Sr2Li2MgO2Se2 (space group I4/mmm) / MACE-MPA-0+D3(BJ) (machine-learned potential) / shear modulus (Hill average) 51.79 GPa / Young's modulus (Hill average) 123.0 GPa / elastic constant C11 156.2 GPa / elastic constant C12 51.61 GPa / elastic constant C13 30.24 GPa / elastic constant C33 85.68 GPa
Mg2Lu2Zr (space group I4/mmm) / PET-OMAD-S (machine-learned potential) / shear modulus (Hill average) 28.48 GPa / Young's modulus (Hill average) 71.20 GPa / elastic constant C11 88.43 GPa / elastic constant C12 17.34 GPa / elastic constant C13 36.61 GPa / elastic constant C33 68.96 GPa
RbBeAs (space group P-6m2) / PBEsol / shear modulus (Hill average) 29.88 GPa / Young's modulus (Hill average) 72.00 GPa / elastic constant C11 111.7 GPa / elastic constant C12 27.30 GPa / elastic constant C13 7.53 GPa
CoSnCl4F2 (space group P-1) / PBEsol / shear modulus (Hill average) 21.43 GPa / Young's modulus (Hill average) 52.17 GPa / highest zone-centre vibration of the computed cell 431.1 cm⁻¹ / largest spin moment on one atom 2.458 μB / energy of mixing from CoSnF6 and CoSnCl6 in the R-3 structure 30.70 meV/atom / Poisson's ratio (Hill average) 0.217
BaSrZn4 (space group P6/mmm) / PET-OMat-S (machine-learned potential) / shear modulus (Hill average) 11.21 GPa / Young's modulus (Hill average) 29.90 GPa / elastic constant C11 50.49 GPa / elastic constant C12 30.81 GPa / elastic constant C13 18.40 GPa / elastic constant C33 39.95 GPa
RbI (space group P63/mmc) / PBEsol / shear modulus (Hill average) 4.86 GPa / Young's modulus (Hill average) 12.69 GPa / energy relative to the rocksalt structure 19.57 meV/atom / Poisson's ratio (Hill average) 0.307 / longitudinal speed of sound in a polycrystal 2.193 km/s; vs experiment: RbI (Fm-3m): shear modulus = 5.03 GPa, Young's modulus = 13 GPa (polycrystal, 298 K), longitudinal speed of sound = 2.24 km/s (298 K); RbI (rock salt, Fm-3m): Poisson's ratio = 0.298 (300 K, Hill average of measured single-crystal constants, ultrasonic pulse)
Cu2ZrS3 (space group C2/m) / PBEsol / shear modulus (Hill average) 23.94 GPa / Young's modulus (Hill average) 63.52 GPa / Poisson's ratio (Hill average) 0.326 / longitudinal speed of sound in a polycrystal 4.389 km/s / transverse speed of sound in a polycrystal 2.228 km/s / elastic Debye temperature 283.4 K
AlNbO4 (space group P2/c) / PBEsol / shear modulus (Hill average) 91.95 GPa / Young's modulus (Hill average) 240.9 GPa / highest zone-centre vibration of the computed cell 830.7 cm⁻¹ / Poisson's ratio (Hill average) 0.310 / longitudinal speed of sound in a polycrystal 8.102 km/s / transverse speed of sound in a polycrystal 4.253 km/s